formula & symmetry & observed & method & cell volume per atom [Å3/atom] \\
\hline
tetragonal YNbO$_4$ & P$\bar{4}$m2 & YNbO4 (C2/c): volume = 12.22 Å³/atom (diffraction) & DFT (PBE) & 11.8 \\